First-principles data

| crystal | symmetry | system | measured | functional | atomic volume [Å³/atom] |
|---|---|---|---|---|---|
| InPd2La | P6_3/mmc, hexagonal | pressure: 8 GPa | InPd2La (P63/mmc) at ambient pressure: volume 21.84 Å³/atom (293 K, diffraction) | MS2 | 20.1 |
| In5As3Sb2 | R3m, rhombohedral | - | - | DFT-PBEsol | 31.3 |
| In2BN3 | P3m1, trigonal | - | - | LAK | 12.9 |
| Nb3TaN4 | R-3m, rhombohedral | pressure: 7.5 GPa | - | PET-MAD-S 1.6 (machine-learned potential) | 10.5 |
| rutile nickel difluoride | - | - | volume 11.11 Å³/atom (diffraction) | MACE-MPA-0 (machine-learned potential) | 11.3 |
| ZrHfSi2O8 | I-4m2, tetragonal | - | - | MACE-MPA-0 (machine-learned potential) | 11.2 |
| Ge5S4Se | Immm, orthorhombic | - | - | DFT (LDA) | 19.0 |
| Ni4AgZn5 | P4/mmm | - | - | DFT-PBE | 12.9 |
| AgRbCl2 | P-3m1, trigonal | - | - | PET-OMat-S (machine-learned potential) | 28.5 |
| Ge2SeTe | Cm, monoclinic | biaxially strained by +1% in the (010) plane | - | SevenNet-l3i5 (machine-learned potential) | 26.4 |
| NbTi3C4 | P-43m, cubic | +1% strain applied along the [110] axis | - | GFN1-xTB (tight binding) | 12.0 |
| gamma-CuBr | F-43m | +1% biaxial strain in the (111) plane | unstrained CuBr (F-43m): volume 23.09 Å³/atom (diffraction) | DFT-r2SCAN | 22.8 |